Computed values

Compound, Space group, System, measured, Method, Result
cubic Li6PO5I, F-43m, -, -, SOGGA, Poisson's ratio (Voigt–Reuss–Hill average) 0.252; longitudinal wave velocity of the polycrystalline aggregate 5.917 km s⁻¹; transverse acoustic velocity vT in polycrystalline form 3.409 km s⁻¹; Debye temperature (elastic) 502.4 K
cubic perovskite BaSiO3, -, -, -, DFT (PBEsol), Poisson's ratio (Voigt–Reuss–Hill average) 0.224; longitudinal wave velocity of the polycrystalline aggregate 7.651 km s⁻¹; transverse acoustic velocity vT in polycrystalline form 4.561 km s⁻¹; Debye temperature (elastic) 678.5 K
YZrAl4, F-43m, -, -, DFT (PBEsol), Poisson's ratio (Voigt–Reuss–Hill average) 0.179; longitudinal wave velocity of the polycrystalline aggregate 7.001 km s⁻¹; transverse acoustic velocity vT in polycrystalline form 4.376 km s⁻¹; Debye temperature (elastic) 542.4 K
tetragonal Ti2Mo2Ru, I4/mmm, -, -, DFT (PBEsol), Poisson's ratio (Voigt–Reuss–Hill average) 0.286; longitudinal wave velocity of the polycrystalline aggregate 6.516 km s⁻¹; transverse acoustic velocity vT in polycrystalline form 3.566 km s⁻¹; Debye temperature (elastic) 481.8 K
cubic Ba2HfPtO6, Fm-3m, -, -, DFT (r2SCAN), Poisson's ratio (Voigt–Reuss–Hill average) 0.262; longitudinal wave velocity of the polycrystalline aggregate 5.919 km s⁻¹; transverse acoustic velocity vT in polycrystalline form 3.363 km s⁻¹; Debye temperature (elastic) 465.3 K
VCo3Se4, P-43m, -, -, DFT (LDA), Poisson's ratio (Voigt–Reuss–Hill average) 0.343; longitudinal wave velocity of the polycrystalline aggregate 3.871 km s⁻¹; transverse acoustic velocity vT in polycrystalline form 1.891 km s⁻¹; Debye temperature (elastic) 243.1 K
cubic NaBaScWO6, F-43m, -, -, DFT (PBEsol), Poisson's ratio (Voigt–Reuss–Hill average) 0.268; longitudinal wave velocity of the polycrystalline aggregate 6.702 km s⁻¹; transverse acoustic velocity vT in polycrystalline form 3.776 km s⁻¹; Debye temperature (elastic) 532.2 K
cubic Y4NO3, Pm-3m, -, -, DFT (PBEsol), Poisson's ratio (Voigt–Reuss–Hill average) 0.228; longitudinal wave velocity of the polycrystalline aggregate 7.089 km s⁻¹; transverse acoustic velocity vT in polycrystalline form 4.208 km s⁻¹; Debye temperature (elastic) 580.8 K
TaMn4Ru, F-43m, -, -, DFT (PBEsol), Poisson's ratio (Voigt–Reuss–Hill average) 0.301; longitudinal wave velocity of the polycrystalline aggregate 6.472 km s⁻¹; transverse acoustic velocity vT in polycrystalline form 3.456 km s⁻¹; Debye temperature (elastic) 502.1 K
CaCu4Cd, F-43m, -, -, DFT (PBEsol), Poisson's ratio (Voigt–Reuss–Hill average) 0.324; longitudinal wave velocity of the polycrystalline aggregate 4.480 km s⁻¹; transverse acoustic velocity vT in polycrystalline form 2.289 km s⁻¹; Debye temperature (elastic) 309.2 K
cubic MoPdNi4, F-43m, -, -, DFT (PBEsol), Poisson's ratio (Voigt–Reuss–Hill average) 0.298; longitudinal wave velocity of the polycrystalline aggregate 6.298 km s⁻¹; transverse acoustic velocity vT in polycrystalline form 3.377 km s⁻¹; Debye temperature (elastic) 494.8 K
orthorhombic LaY2Cd, Pmm2, -, -, DFT (r2SCAN), Poisson's ratio (Voigt–Reuss–Hill average) 0.293; longitudinal wave velocity of the polycrystalline aggregate 3.350 km s⁻¹; transverse acoustic velocity vT in polycrystalline form 1.811 km s⁻¹; Debye temperature (elastic) 192.3 K
zinc-blende Si0.5Ge0.5, -, -, -, DFT (r2SCAN), Poisson's ratio (Voigt–Reuss–Hill average) 0.198; empirical-model Hv 9.710 GPa; longitudinal wave velocity of the polycrystalline aggregate 6.591 km s⁻¹; transverse acoustic velocity vT in polycrystalline form 4.047 km s⁻¹; Debye temperature (elastic) 479.7 K
B1 SrO, -, -, "Poisson's ratio = 0.21, longitudinal speed of sound = 5.77 km/s (rock salt, polycrystal), transverse speed of sound = 3.423 km/s (rock salt, single crystal, 298 K, Hill average from single-crystal constants, ultrasonic pulse), Debye temperature = 437.8 K (rock salt, 298 K, from elastic constants, Hill average of single-crystal elastic constants, ultrasonic pulse)", DFT (PBEsol), Poisson's ratio (Voigt–Reuss–Hill average) 0.238; longitudinal wave velocity of the polycrystalline aggregate 5.827 km s⁻¹; transverse acoustic velocity vT in polycrystalline form 3.415 km s⁻¹; Debye temperature (elastic) 440.1 K
cubic ZrIrBi, F-43m, -, -, DFT (r2SCAN), Poisson's ratio (Voigt–Reuss–Hill average) 0.312; longitudinal wave velocity of the polycrystalline aggregate 4.344 km s⁻¹; transverse acoustic velocity vT in polycrystalline form 2.270 km s⁻¹; Debye temperature (elastic) 268.5 K
cubic BaNbO3, -, under an applied pressure of 10 GPa, -, DFT (r2SCAN), Poisson's ratio (Voigt–Reuss–Hill average) 0.292; longitudinal wave velocity of the polycrystalline aggregate 7.306 km s⁻¹; transverse acoustic velocity vT in polycrystalline form 3.957 km s⁻¹; Debye temperature (elastic) 557.4 K
cubic Ti3SnC, Pm-3m, -, -, DFT (PBEsol), Poisson's ratio (Voigt–Reuss–Hill average) 0.376; longitudinal wave velocity of the polycrystalline aggregate 5.983 km s⁻¹; transverse acoustic velocity vT in polycrystalline form 2.664 km s⁻¹; Debye temperature (elastic) 364.8 K
cubic CaThF6, Fm-3m, -, -, DFT (PBEsol), Poisson's ratio (Voigt–Reuss–Hill average) 0.333
MgYAu4, F-43m, -, -, BEEF-vdW, Poisson's ratio (Voigt–Reuss–Hill average) 0.371; longitudinal wave velocity of the polycrystalline aggregate 3.274 km s⁻¹; transverse acoustic velocity vT in polycrystalline form 1.481 km s⁻¹; Debye temperature (elastic) 180.3 K
cubic Ti4O, Pm-3m, -, -, DFT (PBEsol), Poisson's ratio (Voigt–Reuss–Hill average) 0.272; longitudinal wave velocity of the polycrystalline aggregate 7.502 km s⁻¹; transverse acoustic velocity vT in polycrystalline form 4.198 km s⁻¹; Debye temperature (elastic) 579.0 K
CsCl-type CsBr, Pm-3m, -, "Poisson's ratio = 0.26 (cubic, polycrystal, 293 K), longitudinal speed of sound = 2.491 km/s (CsCl type, single crystal, 286 K, Hill average of single-crystal constants, ultrasonic pulse), transverse speed of sound = 1.393 km/s (CsCl structure, polycrystal, derived from elastic constants and density, VRH average), Debye temperature = 148.8 K (from elastic constants, elastic constants at 4.2 K)", DFT (PBEsol), Poisson's ratio (Voigt–Reuss–Hill average) 0.250; longitudinal wave velocity of the polycrystalline aggregate 2.488 km s⁻¹; transverse acoustic velocity vT in polycrystalline form 1.436 km s⁻¹; Debye temperature (elastic) 140.8 K
cubic MgZr3P, Pm-3m, -, -, DFT (LDA), Poisson's ratio (Voigt–Reuss–Hill average) 0.278; longitudinal wave velocity of the polycrystalline aggregate 6.065 km s⁻¹; transverse acoustic velocity vT in polycrystalline form 3.363 km s⁻¹; Debye temperature (elastic) 394.5 K
cubic W6RuCo, Pm-3, -, -, DFT (PBEsol), Poisson's ratio (Voigt–Reuss–Hill average) 0.310; longitudinal wave velocity of the polycrystalline aggregate 5.320 km s⁻¹; transverse acoustic velocity vT in polycrystalline form 2.794 km s⁻¹; Debye temperature (elastic) 378.5 K
cubic Y3GaO, Pm-3m, -, -, BEEF-vdW, Poisson's ratio (Voigt–Reuss–Hill average) 0.263; longitudinal wave velocity of the polycrystalline aggregate 5.136 km s⁻¹; transverse acoustic velocity vT in polycrystalline form 2.913 km s⁻¹; Debye temperature (elastic) 349.7 K